- Ti-Cu compound TiCu in P-6m2, 5 GPa: EAM (force field) (remark: doubtful: it relaxed to a cell whose proportions differ from the given one's by over 8%) volume 14.4 Å³ per atom [measured: TiCu (P4/mmm) at ambient pressure: volume 14.08 Å³/atom (diffraction)]
- Tb2Fe3MnGe4 in P-4m2: DFT (PBE) volume 16.4 Å³ per atom
- potassium lithium antimonide (K2LiSb) in Cmcm: PBE+U volume 36.3 Å³ per atom
- hafnium ruthenium carbide (HfRuC) in P-62m: PET-MAD-S 1.6 (machine-learned potential) shear modulus (Hill average) 136.0 GPa, Young's modulus (Hill average) 344.2 GPa, elastic constant C11 434.5 GPa, elastic constant C12 161.2 GPa, elastic constant C13 150.2 GPa, elastic constant C33 414.1 GPa
- Cs2ZrI6 in Fm-3m, +1.6% biaxial strain in the (001) plane: DFT (PBEsol) mean electronic relative permittivity 4.694, long-wavelength refractive index (mean over directions) 2.167
- InGaAlN3 in Cc: DFT (PBEsol) density 5.724 g/cm³, mean distance to the nearest neighbour 1.941 Å, lattice constant a 5.650 Å, lattice constant b 9.799 Å, lattice constant c 5.651 Å, β of the conventional cell 109.9 °
- manganese iron oxide (MnFeO3) in R3c, 6 GPa: DFT (PBEsol) net moment 0.60 μB per atom
- Y-Ni-Cd compound YNi9Cd2 in P6_3/mmc: DFT (PBE) energy of formation -0.16 eV per atom
- GeTiO3 in Pm-3m: DFT (r2SCAN) (remark: doubtful) hole mass (harmonic mean over directions) 1.444 m_e
- WSeTe, sheet: DFT (PBE) ionization potential 4.81 eV
- HfVPtSe6 in P3m1, +2% biaxial strain in the (11-20) plane, other dimensions held: PBE+D3(BJ) net moment 0.14 μB per atom
- Co4GeSi in P-6m2: DFT (LDA) (remark: doubtful: it includes the strain energy of another functional's geometry) energy of formation -0.34 eV per atom
- Ge2SbGaTe5 in P3m1: optB88-vdW density of states within about 0.2 eV of the Fermi level 0.323 states/eV per atom
- silver yttrium indium sulfide (Ag2YInS4) in I-4: SevenNet-l3i5 (machine-learned potential) (remark: without LO-TO splitting) top optical phonon 297 cm⁻¹
- lithium gold tantalum bromide (LiAuTaBr6) in R3: rev-vdW-DF2 energy of formation -0.99 eV per atom
- ZrO2 in Pca21, +0.5% biaxial strain in the (001) plane: DFT (PBEsol) lowest optical phonon at the zone centre (negative if imaginary) 123.1 cm⁻¹